| crystal | symmetry | system | method | result | experimental value |
|---|---|---|---|---|---|
| Y2InGaO6 | P-6m2 | under 8 GPa | PBEsol | average volume per atom 12.6 A^3/atom | - |
| AuTe2I | Pmma | biaxial ε_∥ = +1.2%, (001) plane | r2SCAN | average volume per atom 32.4 A^3/atom | unstrained AuTe2I (Pmma): volume = 30.24 Å³/atom (diffraction) |
| pyrochlore Bi2Sn2O7 | - | biaxial ε_∥ = +4.5%, (001) plane | PBEsol | density 8.062 g cm⁻³; average nearest-neighbor distance 2.168 Å; min. Sn–1NN distance 2.092 Å; longest Sn bond length in the first coordination shell 2.135 Å; lattice strain Δd/d_0 of the (001) planes -3.566 % | - |
| ZrTaSiGe | Pmmm | under 4 GPa | PBE | cell parameter a 3.757 Å; b-axis lattice constant 4.807 Å; unit-cell edge length c 7.566 Å; density 9.063 g cm⁻³; average nearest-neighbor distance 2.656 Å; min. Si–1NN distance 2.643 Å | - |